Formula  Space group  System  measured  Functional  Remark  Result
Mo₃S₄Se₂  -  neutral S on the Se site (S_Se) (site 2 of 2) in a sheet, 27-site supercell  -  HSE06@PBE  -  calculated maximum gap around the Fermi energy 2.229 eV; calculated occupied-unoccupied gap 2.229 eV
orthorhombic ScZr₃Si₄  Imm2  -  -  GGA-PBE  -  E_form -0.92 eV/atom
triclinic HfZrSiO₆  P1  -  -  MS2  doubtful: it includes the strain energy of another functional's geometry  enthalpy of mixing ΔH_mix from the C2 end members HfZr₂O₆ and HfSi₂O₆ -3.042 meV/atom
BiPTa2O4S4  Cm  sheet, 2 layers  -  PBE+D3(BJ)  doubtful  E_vac − E_CBM 3.97 eV
orthorhombic Hf₃ZrO₈  Amm2  -  -  GGA-PBEsol  -  calculated maximum gap around the Fermi energy 4.355 eV; calculated occupied-unoccupied gap 4.355 eV
trigonal NaLi₅P₂  P3m1  (11-20)-oriented surface, slab thickness = 6.5 Å  -  DFT-LDA  -  ionization potential (IP) 3.61 eV
trigonal LiCuClBr  P3m1  (11-20)-oriented surface, slab thickness = 11.6 Å  -  r²SCAN+D3(BJ)  doubtful: it includes the strain energy of another functional's geometry  surface energy 0.19 J/m^2
MnTe (manganese telluride)  -  (110) thin film, ≈10 Å thick, Mn → Sn substitution at the outermost Mn sites  -  GGA-PBEsol  -  magnetic moment per atom 1.20 μB per atom
Tl₂PbSnTe₄  -  (100) thin film, approximately 7 Å in thickness, {0001}-oriented in the parent hexagonal frame, rubidium in place of the outermost thallium  -  GGA-PBEsol  -  average nearest-neighbor distance 3.098 Å; height difference Δz between the highest and lowest atoms 7.510 Å; dNN between a substituted site and the rest of the film 3.365 Å
cubic RuCoAl₂  Fm-3m  substitutional Zn on the Ru site (Zn_Ru), substitution level 1/8  -  WC  doubtful: it includes the strain energy of another functional's geometry  energy of substitution 0.98 eV
Heusler LiAg₂In  Fm-3m  -  a = 6.57 Å (diffraction)  GGA-PBEsol  -  length of lattice vector a 6.477 Å
orthorhombic InAl₂PAs₂  Imm2  (100)-oriented surface, slab thickness = 6.1 Å  -  HSE06@PBE  -  ionization potential (IP) 5.70 eV
α-GeSe  Pnma  -  a = 4.44, b = 3.86, c = 10.81 Å (orthorhombic layered, on the paper's own axes), density 5.6 g/cm³ (orthorhombic, 298 K)  rev-vdW-DF2  -  length of lattice vector a 11.12 Å; lattice constant b 3.902 Å; length of lattice vector c 4.361 Å; mass per unit volume 5.323 g/cm^3; average nearest-neighbor distance 2.577 Å; average layer-to-layer distance 5.559 Å
tetragonal RuNiCu₃  I4mm  -  -  GGA-PBEsol  -  length of lattice vector a 2.519 Å; length of lattice vector c 18.31 Å; mass per unit volume 10.01 g/cm^3; average nearest-neighbor distance 2.493 Å; shortest interatomic distance 2.467 Å
delta-Pd₂Al₃  -  -  -  GGA-PBE  -  volume per atom 16.3 Å3/atom
cubic Al₄As₃P  P-43m  -  -  GGA-PBEsol  -  mass per unit volume 3.389 g/cm^3; average nearest-neighbor distance 2.415 Å; length of lattice vector a 5.627 Å; average bond length from As to its 4 closest atoms 2.451 Å; average bond length from P to its 4 closest atoms 2.393 Å
tetragonal Ba122  -  -  -  GGA-PBE  doubtful  density of electronic states g(E) within roughly 0.2 eV on either side of the Fermi level 0.644 states/eV per atom
monoclinic TaW₇N₈  Pm  neutral vacancy on the W sublattice (V_W) (site 2 of 7), relative to the pure elements, supercell of 32 atoms  -  r²SCAN  -  E_form -2.77 eV
hexagonal SnMoS₄  P-6m2  substitutional Hf on the Sn site (Hf_Sn), doped at 1 in 4, biaxially strained by -2% in the (0001) plane  -  PBE+D3(BJ)  -  energy of substitution -3.81 eV
SiGe5N8  Pm  neutral Ge vacancy (site 3 of 5), 28-atom cell, from the pure elements  -  GGA-PBE  doubtful: it includes the strain energy of another functional's geometry  E_form 8.12 eV
cuprostibite (dicopper antimonide)  -  (100)-oriented surface, slab thickness = 7.9 Å  -  vdW-DF2  doubtful: it includes the strain energy of another functional's geometry  surface energy 0.59 J/m^2
TiSi (titanium monosilicide)  -  (100) thin film, ~11 Å thick  -  r²SCAN  -  calculated energy gap 0.00 eV
tetragonal CuI (copper(I) iodide)  P4/nmm  two-dimensional crystal, 1-layer-thick film  -  r²SCAN+D3(BJ)  -  electron effective mass 0.35 m0
cubic PdPt₃  Pm-3m  (111)-oriented surface, slab thickness = 6.9 Å  -  GGA-PBE  doubtful  density of electronic states g(E) within roughly 0.2 eV on either side of the Fermi level 2.182 states/eV per atom
cubic Li₂MgTl  Fm-3m  (110)-oriented surface, slab thickness = 4.7 Å  -  GGA-PBEsol  -  density of electronic states g(E) within roughly 0.2 eV on either side of the Fermi level 0.491 states/eV per atom
Bi₃Sb₃Se₈S  -  two-dimensional crystal  -  LAK  doubtful: it includes the strain energy of another functional's geometry  E_form -0.25 eV/atom
polar orthorhombic zirconia  -  (100)-oriented surface, slab thickness = 10.5 Å  ZrO2 (monoclinic, P21/c): mean surface energy 1.9 J/m² (surface enthalpy, derived from experimental data)  GGA-PBEsol  -  surface energy 1.41 J/m^2
Ni2AuSn  Cmcm  (001) surface, 4.3 Å film  -  PET-OMat-S (machine-learned potential)  -  surface energy 0.98 J/m^2
MgZnSe₂  -  (11-20) thin film, ≈8 Å thick, Se → Te substitution at the outermost Se sites  -  HSE06@PBE  -  calculated energy gap 3.28 eV
tetragonal NbCrN  P4/nmm  substitutional Mo on the Cr site (Mo_Cr), substitution level 1/8  -  r²SCAN  -  energy of substitution -0.16 eV
KSbSe2  P2/c  -  -  B3LYP  -  calculated maximum gap around the Fermi energy 2.303 eV; calculated occupied-unoccupied gap 2.303 eV
Hf5Zr2N7  R-3m  -  -  PET-OMAD-S (machine-learned potential)  -  stiffness matrix element C44 197.1 GPa; Voigt-Reuss-Hill Poisson ratio ν_VRH 0.255